3R-CuScO2 by WC => computed bandgap 2.3 eV; vs expt.: optical gap 3.88 eV (3-layer polytype, powder, UV-vis absorption spectra)
Ag2CdSnSe4 [I-42m] by evGW0@r2SCAN => computed bandgap 0.6 eV
orthorhombic ordered Sn0.125Si0.875 [Amm2, no. 38], on the lattice of GeSi7 by r2SCAN => computed bandgap 0.2 eV
tetragonal ordered Ba0.5Sr0.5O [P4/mmm, no. 123] by HSE06 => computed bandgap 3.6 eV
LiSrTlCl6 [P312] by HISS => computed bandgap 3.7 eV
orthorhombic ordered Ga0.75Al0.25Sb [Amm2, no. 38], -1.2% uniaxial strain along [001] by PBEsol (remark: doubtful: the gap is so narrow that the bands may be crossed or inverted) => computed bandgap 0.1 eV
orthorhombic HfSi2 (hafnium silicide) [Cmcm, no. 63], on the lattice of NbSi2 by AM05 => computed bandgap 0.0 eV; vs expt.: unstrained HfSi2 (Cmcm): band gap 0 eV (metallic, no gap)
BaCaIrAgN [Imma], -1% biaxial strain in the (001) plane by r2SCAN+SOC => computed bandgap 0.0 eV
tetragonal BaPt2As (barium platinum arsenide) [I-42d, no. 122], -2% uniaxial strain along [110] by HSE06 => computed bandgap 0.0 eV
tetragonal AlB2P2As [I-4m2, no. 119], +2% biaxial strain in the (001) plane, other dimensions held by HSEsol => computed bandgap 1.4 eV
Te2As2S [R-3m] by HSE06+D3(BJ) => computed bandgap 0.9 eV
rhombohedral Ti2Ag2C (titanium silver carbide) [R-3m, no. 166] by HSE06 => computed bandgap 0.0 eV
TaRu5 [Amm2] by HSE12s => computed bandgap 0.0 eV
3R-AgGaO2, +4.5% shear strain between [1-100] and [11-20] by HSE06 => computed bandgap 2.0 eV; vs expt.: unstrained AgGaO2 (R-3m): optical gap 2.4 eV (powder, optical onset)
hexagonal ordered In1.5Al0.5O3 [P-6m2, no. 187] by DD-r2SCANH => computed bandgap 3.6 eV
tetragonal ZrAuGe2 (zirconium gold germanide) [P4/mmm, no. 123] by PBEsol => computed bandgap 0.0 eV
rhombohedral AsAt3 [R-3, no. 148] by HSE06+D3 => computed bandgap 2.4 eV
K3TaSeTe3 [R3m], +2.4% uniaxial strain along [1-100], other dimensions held by DD-r2SCANH => computed bandgap 2.8 eV
monoclinic SrPdO3 (strontium palladium oxide) [C2/m, no. 12], +1% biaxial strain in the (010) plane by HSE06 => computed bandgap 3.1 eV
MgZn4Se5 [I-4m2] by PBEsol => computed bandgap 1.4 eV
tetragonal Zn2SnO4 (zinc tin oxide) [I-42d, no. 122] by DD-RSH-CAM+SOC => computed bandgap 4.2 eV
monoclinic Li3TaO4 (lithium tantalum oxide) [C2/m, no. 12] by r2SCAN => computed bandgap 3.2 eV; vs expt.: Li3TaO4 (alloy, Fm-3m): band gap 4.65 eV
tetragonal LiCdPTe4 [I-4, no. 82] by HSE06 => computed bandgap 1.4 eV
CdGa4Sb4Te [R3m], on the lattice of CdGa4Bi4Te by r2SCAN+D3(BJ)-ATM => computed bandgap 0.0 eV; vs expt.: unstrained CdGa4Sb4Te (alloy, F-43m): band gap 0.8 eV (300 K, handbook value)